In experiments on YNbO4 (monoclinic fergusonite, C2/c), the band gap is 4.55 eV (powder, UV-vis diffuse reflectance).
Q: What does hybrid DFT (HSE06) give for YNbO4 (I41/amd)?
A: The calculated smallest valence-to-conduction band gap at the same k-point is 5.686 eV.

Q: What does DD-r²SCANH give for Cs4Cu4Te3Se (Cm) (-3% uniaxial strain along [100])?
A: The calculated smallest valence-to-conduction band gap at the same k-point is 3.378 eV.

Q: What does MVS give for AlB2As3 (#119) (at 2.5 GPa)?
A: The calculated smallest valence-to-conduction band gap at the same k-point is 1.222 eV.

Q: What does DSH give for Rb2Na2SeTe (#99)?
A: The calculated smallest valence-to-conduction band gap at the same k-point is 3.600 eV.

Q: What does rev-vdW-DF2 give for orthorhombic silicon disulfide (+1.8% shear strain between [100] and [010])?
A: The calculated smallest valence-to-conduction band gap at the same k-point is 2.848 eV.

Q: What does TASK give for Al2Se2ClBr (#8)?
A: The calculated smallest valence-to-conduction band gap at the same k-point is 4.931 eV.

Q: What does HSEsol give for CdZn2SSe2 (Cm)?
A: The calculated smallest valence-to-conduction band gap at the same k-point is 1.968 eV.

Experimentally, unstrained CdSnP2 (chalcopyrite, I-42d) has a band gap of 1.17 eV (direct, lowest interband transition A).
Task: estimate the hybrid DFT (HSE06) result for chalcopyrite cadmium tin phosphide (#122) (+4.5% shear strain between [110] and [001]).
Answer: calculated smallest valence-to-conduction band gap at the same k-point 1.028 eV, total energy per atom referenced to zero strain 7.125 meV atom⁻¹ and τ 1.988 GPa